Task: estimate the r²SCAN+rVV10 result for Zr5S2Se6Te2 (P3m1) (remark: without LO-TO splitting).
Answer: highest Γ-point phonon frequency 314 cm⁻¹

Task: estimate the PET-OMat-S (machine-learned potential) result for In3Rh2 (P-3m1, #164) (-1.6% uniaxial deformation along [0001]) (remark: without LO-TO splitting).
Answer: highest Γ-point phonon frequency 202 cm⁻¹

Q: What does DFT (PBEsol) give for AgCu3Cs4 (Pmm2, #25) (+1% (001) biaxial strain) (remark: without LO-TO splitting)?
A: The highest Γ-point phonon frequency is 219 cm⁻¹.

Task: estimate the HISS result for Ga2BaSe2Te2 (Cccm, #66) (remark: without LO-TO splitting).
Answer: highest Γ-point phonon frequency 277 cm⁻¹

Task: estimate the DFT (PBEsol) result for Sn3Pb5Se8 (R-3m, #166) (remark: without LO-TO splitting).
Answer: highest Γ-point phonon frequency 151 cm⁻¹

Q: What does vdW-DF2 give for YNa2AsO4 (P2/m, #10) (remark: without LO-TO splitting)?
A: The highest Γ-point phonon frequency is 487 cm⁻¹.

Q: What does SevenNet-0 (machine-learned potential) give for CaCdF4 (I41/amd) (remark: without LO-TO splitting)?
A: The highest Γ-point phonon frequency is 366 cm⁻¹.

Q: What does PBEsol+D3 give for F (elemental fluorine) (R-3m, #166) (external pressure of 1.5 GPa) (remark: without LO-TO splitting)?
A: The highest Γ-point phonon frequency is 1004 cm⁻¹.

Q: What does DFT (PBEsol) give for HgZn2Ge3As6 (C2, #5) (remark: without LO-TO splitting)?
A: The highest Γ-point phonon frequency is 268 cm⁻¹.

Task: estimate the HSE06 hybrid DFT result for RuSi (Pnma) (on the lattice of PtSi) (remark: without LO-TO splitting).
Answer: highest Γ-point phonon frequency 310 cm⁻¹

Q: What does AM05 give for HgLiRbTe (F-43m, #216) (remark: without LO-TO splitting)?
A: The highest Γ-point phonon frequency is 124 cm⁻¹.

Q: What does HSE06 hybrid DFT give for Mg4AuCu (I422) (remark: without LO-TO splitting)?
A: The highest Γ-point phonon frequency is 254 cm⁻¹.

Q: What does r2SCAN meta-GGA give for ZnTe (zinc telluride) (P6422, #181) (+2.4% (11-20) biaxial strain) (remark: without LO-TO splitting)?
A: The highest Γ-point phonon frequency is 180 cm⁻¹.
Experiment gives unstrained ZnTe (F-43m) a highest zone-centre phonon of 176.8 cm⁻¹ (inelastic neutron scattering at room temperature).

Q: What does DFT (PBEsol) give for GaSc2N3 (I4/mmm, #139) (external pressure of 6 GPa) (remark: without LO-TO splitting)?
A: The highest Γ-point phonon frequency is 669 cm⁻¹.

Task: estimate the r2SCAN meta-GGA result for WSe3 (Im-3) (-1% biaxial strain in the (001) plane) (remark: without LO-TO splitting).
Answer: highest Γ-point phonon frequency 280 cm⁻¹

Q: What does PET-OMat-S (machine-learned potential) give for MgPd2Ga (P4/mmm) (remark: without LO-TO splitting)?
A: The highest Γ-point phonon frequency is 273 cm⁻¹.

Q: What does r2SCAN meta-GGA give for Sr2Sc2O5 (C2/m) (remark: without LO-TO splitting)?
A: The highest Γ-point phonon frequency is 575 cm⁻¹.

Q: What does DFT (PBEsol) give for ordered Mg0.2Hg0.8S0.6Te0.4 (R3m, #160) (remark: without LO-TO splitting)?
A: The highest Γ-point phonon frequency is 281 cm⁻¹.

Task: estimate the PET-OMat-S+D3(BJ) (machine-learned potential) result for C2H3AgClN (P21/m, #11) (remark: without LO-TO splitting).
Answer: highest Γ-point phonon frequency 3048 cm⁻¹

Task: estimate the DFT (PBEsol) result for ordered Sb1.5P0.5As2Al (R3m, #160) (remark: without LO-TO splitting).
Answer: highest Γ-point phonon frequency 374 cm⁻¹

Q: What does DFT (PBEsol) give for Co3Si (Pm-3m) (-0.75% biaxial strain in the (111) plane) (remark: without LO-TO splitting)?
A: The highest Γ-point phonon frequency is 362 cm⁻¹.

Task: estimate the HSE06 hybrid DFT result for PdPtCa2 (P4/mmm, #123) (remark: without LO-TO splitting).
Answer: highest Γ-point phonon frequency 283 cm⁻¹

Q: What does r2SCAN meta-GGA give for AgScS2 (C2, #5) (remark: without LO-TO splitting)?
A: The highest Γ-point phonon frequency is 320 cm⁻¹.

Q: What does GFN1-xTB (tight binding) give for MoTiW2Se8 (Pmm2, #25) (+0.75% shear deformation between [010] and [100]) (remark: doubtful: it relaxed to a cell whose proportions differ from the given one's by over 8%; without LO-TO splitting)?
A: The highest Γ-point phonon frequency is 301 cm⁻¹.

Task: estimate the r2SCAN meta-GGA result for ordered In0.2Ga0.8P0.4As0.6 (R3m, #160) (remark: without LO-TO splitting).
Answer: highest Γ-point phonon frequency 374 cm⁻¹

Task: estimate the r2SCAN meta-GGA result for ZnPdV4 (P4/mmm, #123) (remark: without LO-TO splitting).
Answer: highest Γ-point phonon frequency 311 cm⁻¹

Task: estimate the DFT (PBEsol) result for ordered In0.5Al0.5P0.75Sb0.25 (Cm, #8) (remark: without LO-TO splitting).
Answer: highest Γ-point phonon frequency 430 cm⁻¹

Q: What does r2SCAN meta-GGA give for SnCa2Te3 (Immm, #71) (-1% uniaxial deformation along [010]) (remark: without LO-TO splitting)?
A: The highest Γ-point phonon frequency is 177 cm⁻¹.

Q: What does DFT (PBEsol) give for D03 triiron silicide (-2.4% uniaxial deformation along [110]) (remark: without LO-TO splitting)?
A: The highest Γ-point phonon frequency is 372 cm⁻¹.

Q: What does r2SCAN meta-GGA give for ordered GaAs0.75Sb0.25 (P-4m2, #115) (remark: without LO-TO splitting)?
A: The highest Γ-point phonon frequency is 266 cm⁻¹.

Task: estimate the r2SCAN meta-GGA result for Al3Rh2Ti (P4/mmm, #123) (+1.5% (001) biaxial strain) (remark: without LO-TO splitting).
Answer: highest Γ-point phonon frequency 401 cm⁻¹

Q: What does PET-OMat-S (machine-learned potential) give for In6GaP2As5 (R3m, #160) (remark: without LO-TO splitting)?
A: The highest Γ-point phonon frequency is 324 cm⁻¹.